compound, space group, system, functional, result, measured
oxygen in Al45In3N48, -, -, "VASP (PBEsol, Makov-Payne)", (+/−) depth 0.469 eV; optical ionisation energy 1.39 eV, -
Ru Σ7(21-30) grain boundary with B and Be solutes, -, -, VASP (PBEsol), work of separation 5.86 J/m²; segregation energy -2.18 eV per solute; embrittling potency -0.110 eV per solute, -
Ir on BO2-terminated BaZrO3 under −1% strain with Ca and Ge in the oxide surface region, -, -, our DFT code (PBE), dead layer -0.107 Å of SiO₂; work of separation 2.38 J/m², -
α-TaO(PO4), -, -, r²SCAN, mean surface energy of the equilibrium shape 1.05 J/m²; share of the equilibrium shape on its main form of face 51 %; flatness of the equilibrium shape 2.25; elongation of the equilibrium shape 1; sphericity of the equilibrium shape 0.79; formation energy of a 5 nm particle -2.674 eV per atom, -
"CdTe: CdTe with 1 As and 3 Se added, and 3 Te removed, in charge state +1, structure 067af1", -, -, r²SCAN, energy from the start -0.07 eV, -
V8Pt, "I4/mmm, No. 139", -, PBE, calculated band gap 0.0 eV, -
InGeBO5, C2/c, -, HSE06, calculated least direct gap 4.55 eV, -
"zinc-doped GaSb with a dopant concentration of 10^20.4 cm⁻³, annealed at 400 °C after growth at 400 °C, an anion share of 0.6 and a hydrogen partial pressure of 10^−1 bar", -, -, VASP (PBEsol), log10 of the holes per cm³ 20.40; acceptor level 0.0105 eV, -
CsCuThTe3, "Cmcm, No. 63", -, r2SCAN+rVV10, formation energy -1.2 eV per atom, -
YGeCl5, "P21/m, No. 11", -, r2SCAN+D4, formation energy -1.9 eV per atom, -
Na2SrMgV2O8, "P-3m1, No. 164", -, DD-r2SCANH with spin-orbit coupling, excess of the least direct gap over the band gap by DD-r2SCANH 0.07 eV, -
AcPtP, P213, -, r²SCAN, density 10.92 g/cm³; energy above competing phases 98 meV/atom; cohesive energy 5.59 eV/atom, -
KTa3SnSb4, P6/mmm, -, r2SCAN+rVV10, formation energy -0.2 eV per atom, -
Tm3Cu4Sn4, "C2/m, No. 12", -, r²SCAN, volume 20 Å³ per atom, volume = 19.97 Å³/atom (diffraction)
PbFCl-type NpOCl, -, face: (0 0 1), "r2SCAN, with faces that PET-OMat relaxed and DFT didn't", "formation energy of a 5 nm particle, from slabs that a learned potential alone relaxed -3.119 eV per atom", -
Na3MgSbTe, "P4/nmm, No. 129", -, r2SCAN+rVV10, density 3.19 g/cm³; energy above competing phases 17 meV/atom; cohesive energy 2.61 eV/atom, -